Computed values

Within r²SCAN+rVV10, Na3ReBr2Cl6 (C2/m) is found to have a volume per atom of 26.0 Å3/atom.
Ba2Cu2CmNbO8 (P4/mmm) was studied in r²SCAN+U, where its volume per atom equals 13.4 Å3/atom.
Within r²SCAN, Sc2W3O12 (P2/c) is found to have a volume per atom of 12.1 Å3/atom. When Sc2W3O12 (Pbcn) is measured, the volume is 18.19 Å³/atom (100 K, diffraction).
Within r²SCAN, BaMgAg (P-62m) is found to have a volume per atom of 31.2 Å3/atom.
LiZrIrGe (F-43m) was studied in r²SCAN, where its volume per atom equals 15.3 Å3/atom.
Sc3IrPd2Sn3 (P-62m) was studied in r²SCAN, where its volume per atom equals 19.3 Å3/atom.
Within r²SCAN, Mg2RhGe (R3m) is found to have a volume per atom of 17.7 Å3/atom.
Within r²SCAN, SrPd3Rh4O12 (Im-3) is found to have a volume per atom of 10.8 Å3/atom.
Within r²SCAN, Hf2Au6Zn (C2/m) is found to have a volume per atom of 17.9 Å3/atom.
CsPuRuO6 (P-1) was studied in r²SCAN, where its volume per atom equals 16.4 Å3/atom.
Within r²SCAN+rVV10, NaPb2SbBr8 (P2/m) is found to have a volume per atom of 33.9 Å3/atom.
Within r²SCAN, NbIr8 (I4/mmm) is found to have a volume per atom of 14.5 Å3/atom.
Within r²SCAN+rVV10, CsK2CeCl8 (P2/m) is found to have a volume per atom of 29.4 Å3/atom.
KMnPu2Se4 (Cmcm) was studied in r²SCAN+rVV10, where its volume per atom equals 27.6 Å3/atom.
Within r²SCAN, Ba8Sr2Mg (C2/m) is found to have a volume per atom of 60.2 Å3/atom.
Na2Os4O7(SeO3)4 (P-1) was studied in r²SCAN, where its volume per atom equals 13.2 Å3/atom.